DFT results

r2SCAN predicts that β-Ca₂SiO₄ (P2₁/c) has a volume of 12.3 Å³/atom. When it is measured, the volume is 12.32 Å³/atom (diffraction).